Mn$_{6}$AlBSb (P$\bar{6}$)
functional: PET-OMat-S (machine-learned potential)
shear modulus (Hill average): 50.57 GPa
Young's modulus (Hill average): 130.7 GPa
elastic constant C11: 166.2 GPa
elastic constant C12: 86.34 GPa
elastic constant C13: 76.50 GPa
elastic constant C33: 137.4 GPa

Ti$_{2}$TaAg$_{3}$ (P4/mmm)
functional: SevenNet-l3i5 (machine-learned potential)
shear modulus (Hill average): 38.73 GPa
Young's modulus (Hill average): 106.1 GPa
elastic constant C11: 201.9 GPa
elastic constant C12: 91.78 GPa
elastic constant C13: 114.4 GPa
elastic constant C33: 175.4 GPa

ZrO$_{2}$ (Pnma)
functional: PET-OMAD-S (machine-learned potential)
shear modulus (Hill average): 23.31 GPa
Young's modulus (Hill average): 65.52 GPa
Poisson's ratio (Hill average): 0.406
longitudinal speed of sound in a polycrystal: 6.709 km/s
transverse speed of sound in a polycrystal: 2.673 km/s
elastic Debye temperature: 327.3 K
experiment: ZrO2 (P21/c): Young's modulus = 244 GPa (powder, compiled measurements extrapolated to zero porosity); ZrO2 (monoclinic, P21/c): shear modulus = 97 GPa (polycrystal, extrapolated to zero porosity); ZrO2 (phase not stated): Poisson's ratio = 0.3 (engineering ceramic), longitudinal speed of sound = 7020 m/s, or 7.02 km/s (ceramic, sample density 5.70 g/cm3), transverse speed of sound = 3660 m/s (ceramic, sample density 5.70 g/cm3)

2H-Si$_{0.5}$Ge$_{0.5}$
functional: GGA-PBEsol
shear modulus (Hill average): 56.92 GPa
Young's modulus (Hill average): 138.4 GPa
energy relative to the P3m1 structure: 6.82 meV/atom

nitratine (NaNO3) (R-3c)
functional: GGA-PBEsol
shear modulus (Hill average): 13.51 GPa
Young's modulus (Hill average): 35.20 GPa
elastic constant C11: 62.57 GPa
elastic constant C12: 23.97 GPa
elastic constant C13: 20.06 GPa
experiment: shear modulus = 12 GPa (nitratine, single crystal, 298 K, isotropic average), C11 = 56.81 GPa (ultrasonic), C12 = 21.01 GPa (ultrasonic), C13 = 18 GPa (by ultrasonic pulse echo, on a single crystal)

HoRu2Sn2 (I4/mmm, #139)
functional: PET-OMat-S (machine-learned potential)
shear modulus (Hill average): 22.36 GPa
Young's modulus (Hill average): 62.78 GPa
elastic constant C11: 131.4 GPa
elastic constant C12: 90.05 GPa
elastic constant C13: 96.92 GPa
elastic constant C33: 153.9 GPa

magnesiochromite (MgCr$_{2}$O$_{4}$)
functional: GGA-PBEsol
remark: not the ground state
shear modulus (Hill average): 72.37 GPa
Young's modulus (Hill average): 192.3 GPa
elastic constant C11: 250.7 GPa
elastic constant C12: 155.9 GPa
elastic constant C44: 96.10 GPa
largest spin moment on one atom: 2.835 μB
experiment: ordered moment = 2.63 μB (for Cr, 4.2 K)

Sr$_{2}$HfTaO$_{6}$ (P4/mmm)
functional: SevenNet-0 (machine-learned potential)
shear modulus (Hill average): 71.39 GPa
Young's modulus (Hill average): 186.8 GPa
elastic constant C11: 314.5 GPa
elastic constant C12: 83.94 GPa
elastic constant C13: 89.13 GPa
elastic constant C33: 308.7 GPa

ordered Hg$_{0.4}$Zn$_{0.6}$S$_{0.8}$Se$_{0.2}$ (R3m)
functional: PET-MAD-S 1.6 (machine-learned potential)
shear modulus (Hill average): 22.78 GPa
Young's modulus (Hill average): 60.97 GPa
elastic constant C11: 88.52 GPa
elastic constant C12: 46.57 GPa
elastic constant C13: 43.25 GPa
elastic constant C33: 126.8 GPa

ordered GaP$_{0.5}$As$_{0.5}$ (P3m1)
functional: PET-OMat-S+D3(BJ) (machine-learned potential)
shear modulus (Hill average): 43.06 GPa
Young's modulus (Hill average): 107.9 GPa
elastic constant C11: 137.0 GPa
elastic constant C12: 51.69 GPa
elastic constant C13: 29.10 GPa
elastic constant C33: 160.3 GPa

WZ AlAs, on the lattice of GaAs
functional: PBE+D4
shear modulus (Hill average): 38.93 GPa
Young's modulus (Hill average): 99.39 GPa
elastic constant C11: 131.9 GPa
elastic constant C12: 52.31 GPa
elastic constant C13: 36.64 GPa
experiment: unstrained AlAs (F-43m): shear modulus = 44 GPa, Young's modulus = 116 GPa

HgZn$_{2}$SeTe$_{2}$ (I$\bar{4}$m2)
functional: GGA-PBE
shear modulus (Hill average): 18.43 GPa
Young's modulus (Hill average): 48.46 GPa
elastic constant C11: 74.09 GPa
elastic constant C12: 21.75 GPa
elastic constant C13: 35.45 GPa
elastic constant C33: 58.91 GPa

MgCo6Si6 (P6/mmm)
functional: PET-OMat-S (machine-learned potential)
shear modulus (Hill average): 105.4 GPa
Young's modulus (Hill average): 265.5 GPa
elastic constant C11: 305.2 GPa
elastic constant C12: 104.7 GPa
elastic constant C13: 97.86 GPa
elastic constant C33: 467.6 GPa

Cd$_{6}$S$_{3}$SeTe$_{2}$ (P3m1)
functional: GGA-PBEsol
remark: doubtful
shear modulus (Hill average): 12.13 GPa
Young's modulus (Hill average): 33.73 GPa
elastic constant C11: 65.82 GPa
elastic constant C12: 47.62 GPa
elastic constant C13: 37.49 GPa
elastic constant C33: 81.68 GPa

InP (P6$_{3}$mc), on the lattice of InAs
functional: DFT-LDA
remark: doubtful
shear modulus (Hill average): 30.13 GPa
Young's modulus (Hill average): 71.92 GPa
elastic constant C11: 83.96 GPa
elastic constant C12: 23.14 GPa
elastic constant C13: 11.03 GPa
elastic constant C33: 93.49 GPa
experiment: unstrained InP (F-43m): shear modulus = 34 GPa, Young's modulus = 86 GPa

PbGeO3 (Pm-3m)
functional: vdW-DF2
shear modulus (Hill average): 78.45 GPa
Young's modulus (Hill average): 191.1 GPa
elastic constant C11: 182.3 GPa
elastic constant C12: 78.37 GPa
elastic constant C44: 103.4 GPa
Poisson's ratio (Hill average): 0.218

Al$_{6}$P$_{3}$As$_{2}$Sb (Cm)
functional: MACE-MPA-0+D3(BJ) (machine-learned potential)
shear modulus (Hill average): 38.75 GPa
Young's modulus (Hill average): 101.8 GPa
Poisson's ratio (Hill average): 0.314
Vickers hardness (empirical estimate): 5.851 GPa
longitudinal speed of sound in a polycrystal: 6.583 km/s
transverse speed of sound in a polycrystal: 3.431 km/s

Ti$_{3}$Co$_{3}$Ge$_{2}$Si (P$\bar{6}$)
functional: SevenNet-l3i5 (machine-learned potential)
shear modulus (Hill average): 56.59 GPa
Young's modulus (Hill average): 151.4 GPa
elastic constant C11: 211.9 GPa
elastic constant C12: 111.0 GPa
elastic constant C13: 133.4 GPa
elastic constant C33: 231.3 GPa

Pb$_{3}$Ge$_{5}$ (Pm)
functional: PET-OMat-S (machine-learned potential)
shear modulus (Hill average): 20.00 GPa
Young's modulus (Hill average): 51.54 GPa
Poisson's ratio (Hill average): 0.289
longitudinal speed of sound in a polycrystal: 3.195 km/s
transverse speed of sound in a polycrystal: 1.741 km/s
elastic Debye temperature: 184.1 K

Ta2HfC3 (I4/mmm)
functional: PET-OMat-S (machine-learned potential)
shear modulus (Hill average): 188.7 GPa
Young's modulus (Hill average): 463.2 GPa
elastic constant C11: 522.5 GPa
elastic constant C12: 206.5 GPa
elastic constant C13: 117.3 GPa
elastic constant C33: 617.7 GPa

alpha-MgCl2 (R-3m)
functional: PBE+D3(BJ)
shear modulus (Hill average): 12.90 GPa
Young's modulus (Hill average): 32.53 GPa
elastic constant C11: 73.09 GPa
elastic constant C12: 18.60 GPa
elastic constant C13: 7.55 GPa

ordered In$_{0.5}$Al$_{0.5}$P$_{0.5}$Sb$_{0.5}$ (P$\bar{4}$m2)
functional: GGA-PBEsol
shear modulus (Hill average): 29.55 GPa
Young's modulus (Hill average): 76.13 GPa
elastic constant C11: 107.3 GPa
elastic constant C12: 27.39 GPa
elastic constant C13: 45.97 GPa
elastic constant C33: 85.36 GPa

HgCaOSe (P3m1)
functional: MACE-MPA-0 (machine-learned potential)
shear modulus (Hill average): 6.02 GPa
Young's modulus (Hill average): 17.37 GPa
elastic constant C11: 74.41 GPa
elastic constant C12: 46.63 GPa
elastic constant C13: 37.14 GPa
elastic constant C33: 69.40 GPa

GeSb$_{2}$S$_{4}$ (R3m)
functional: rVV10
shear modulus (Hill average): 23.14 GPa
Young's modulus (Hill average): 58.11 GPa
elastic constant C11: 91.20 GPa
elastic constant C12: 31.15 GPa
elastic constant C13: 24.10 GPa

Cd2STe (R3m)
functional: GGA-PBE
remark: doubtful
shear modulus (Hill average): 13.80 GPa
Young's modulus (Hill average): 37.22 GPa
elastic constant C11: 62.57 GPa
elastic constant C12: 31.11 GPa
elastic constant C13: 27.45 GPa
elastic constant C33: 70.29 GPa

SnHfO$_{4}$ (Cmmm)
functional: r2SCAN meta-GGA
shear modulus (Hill average): 105.2 GPa
Young's modulus (Hill average): 272.3 GPa
Poisson's ratio (Hill average): 0.294
longitudinal speed of sound in a polycrystal: 6.662 km/s
transverse speed of sound in a polycrystal: 3.598 km/s

zinc-blende InN
functional: GGA-PBEsol
shear modulus (Hill average): 53.05 GPa
Young's modulus (Hill average): 141.0 GPa
energy relative to the wurtzite structure: 10.71 meV/atom
Poisson's ratio (Hill average): 0.329
Vickers hardness (empirical estimate): 8.011 GPa
longitudinal speed of sound in a polycrystal: 5.481 km/s
experiment: InN (P63mc): Vickers hardness = 11.2 GPa

SnGe (F-43m)
functional: SevenNet-0 (machine-learned potential)
shear modulus (Hill average): 11.67 GPa
Young's modulus (Hill average): 31.98 GPa
elastic constant C11: 56.50 GPa
elastic constant C12: 33.53 GPa
elastic constant C44: 11.79 GPa

Ba$_{3}$Ru$_{2}$O$_{7}$ (I4/mmm)
functional: SevenNet-0 (machine-learned potential)
shear modulus (Hill average): 38.75 GPa
Young's modulus (Hill average): 102.8 GPa
elastic constant C11: 135.4 GPa
elastic constant C12: 70.57 GPa
elastic constant C13: 79.13 GPa
elastic constant C33: 164.3 GPa

CsCl-type ZnLa (Pm$\bar{3}$m)
functional: PET-OMat-S (machine-learned potential)
shear modulus (Hill average): 17.70 GPa
Young's modulus (Hill average): 46.79 GPa
elastic constant C11: 52.81 GPa
elastic constant C12: 39.16 GPa
elastic constant C44: 32.79 GPa
Poisson's ratio (Hill average): 0.322

Cu3Au-type MnPt$_{3}$
functional: MACE-MPA-0 (machine-learned potential)
shear modulus (Hill average): 91.04 GPa
Young's modulus (Hill average): 242.6 GPa
elastic constant C11: 328.0 GPa
elastic constant C12: 197.6 GPa
elastic constant C44: 113.8 GPa
Poisson's ratio (Hill average): 0.332

Ga2AlSb3 (I-4m2)
functional: DFT-LDA
shear modulus (Hill average): 32.23 GPa
Young's modulus (Hill average): 81.06 GPa
elastic constant C11: 104.3 GPa
elastic constant C12: 21.85 GPa
elastic constant C13: 40.74 GPa